Compound  Symmetry  System  Method  Remark  Result  experiment
Y2AuCu intermetallic  Pmc2_1, No. 26  -  HSEsol  -  cell volume per atom 22.4 Å³ per atom  -
HfTi2N3  C2/m  -  PET-OMat-S (machine-learned potential)  -  cell volume per atom 10.4 Å³ per atom  -
ZrTiSiGe  Pmmm, No. 47  -  LDA  doubtful: it includes the strain energy of another functional's geometry  E_f -0.56 eV per atom  -
LaAgC (lanthanum silver carbide)  P4/nmm, No. 129  on the lattice of LaAgO  r2SCAN  -  mean density of states in a window of roughly ±0.2 eV centred on EF 0.483 states/eV per atom  -
SrLa2NbO6  R-3  -  r2SCAN  -  E_f -3.31 eV per atom  -
La3Sc2In2N7  I4/mmm  on the lattice of Y3Sc2In2N7  PBEsol  -  theoretical VBM–CBM gap 0.00 eV  -
Cu4PbSiS4Se2  Cm, No. 8  -2.4% biaxial strain in the (001) plane  r2SCAN  -  mean density of states in a window of roughly ±0.4 eV centred on EF 0.318 states/eV per atom; total energy per atom referenced to zero strain 8.427 meV atom⁻¹; ⟨σ∥⟩ (tension positive) -2.798 GPa  -
hafnium monosilicide  F-43m, No. 216  -  WC  doubtful: it includes the strain energy of another functional's geometry  energy difference ΔE with respect to the Pnma phase 1459 meV atom⁻¹  -
SnSi4O9  C2  at 4.5 GPa  MGGAC  doubtful  electron effective mass 1.33 mₑ  -
TaSn4S10 (tantalum tin sulfide)  P-3m1, No. 164  -  r2SCAN+rVV10  doubtful: it includes the strain energy of another functional's geometry  E_f -0.68 eV per atom  -
Ni3Cu3Ga2  Pmmm  -  PBEsol  -  cell volume per atom 11.4 Å³ per atom  -
Cd2Hg2SSe3  P3m1, No. 156  -  Stillinger-Weber (force field)  -  GH 26.15 GPa; Hill-averaged Young's modulus 67.70 GPa; elastic tensor component C11 91.70 GPa; elastic tensor component C12 37.63 GPa; elastic tensor component C13 34.74 GPa; elastic tensor component C33 96.90 GPa  -
Li3UO4 (lithium uranium oxide)  P2/c, No. 13  -  PBEsol0  -  maximum local spin moment 0.841 μB  -
minium (lead(II,IV) oxide)  -  +1% biaxial strain in the (100) plane  SevenNet-0 (machine-learned potential)  -  total energy per atom referenced to zero strain 0.434 meV atom⁻¹; ⟨σ∥⟩ (tension positive) 0.331 GPa  -
Al5B2P2As5  R3m, No. 160  +3% biaxial strain in the (0001) plane, other dimensions held  GFN1-xTB (tight binding)  -  total energy per atom referenced to zero strain 19.25 meV atom⁻¹; ⟨σ∥⟩ (tension positive) 5.007 GPa  -
Ba2Sc2O5 (barium scandium oxide)  Pbam, No. 55  at 4 GPa  rigid-ion Morse (force field)  -  cell volume per atom 15.2 Å³ per atom  -
Ca2Au2AsSb  P3m1, No. 156  +2% biaxial strain in the (0001) plane  PBEsol  -  cell volume per atom 22.9 Å³ per atom  -
C14H8Se2  P2_1/c, No. 14  +2% biaxial strain in the (100) plane, other dimensions held  LDA  -  electron effective mass 2.25 mₑ  -
Rh4CuAl3 intermetallic  Pmmm, No. 47  -  PBEsol  -  mean density of states in a window of roughly ±0.2 eV centred on EF 0.423 states/eV per atom  -
CsKAl2Pb2  P4mm  -  PET-MAD-S 1.6 (machine-learned potential)  -  lowest q = 0 optical phonon frequency ν_opt (minus sign if imaginary) 24.05 1/cm  -
V2FeCo3 intermetallic  C2, No. 5  -  PBEsol+DMFT  -  maximum dynamically screened moment of a d shell in the paramagnetic state 1.084 μB; largest instantaneous d-shell magnetic moment 2.031 μB; m*/m_band 1.813  -
La3Ni2N6 (lanthanum nickel nitride)  I4/mmm, No. 139  at 3 GPa  SevenNet-l3i5 (machine-learned potential)  -  cell volume per atom 13.1 Å³ per atom  -
Pt2Te3 (platinum telluride)  R-3m, No. 166  -  PBEsol  -  cell volume per atom 23.4 Å³ per atom  volume 23.54 Å³/atom (diffraction)
In2CrTeO8  Cmmm, No. 65  -  SOGGA11  -  mean density of states in a window of roughly ±0.4 eV centred on EF 0.198 states/eV per atom; spin polarization near the Fermi level 97.94 %; maximum local spin moment 1.995 μB  -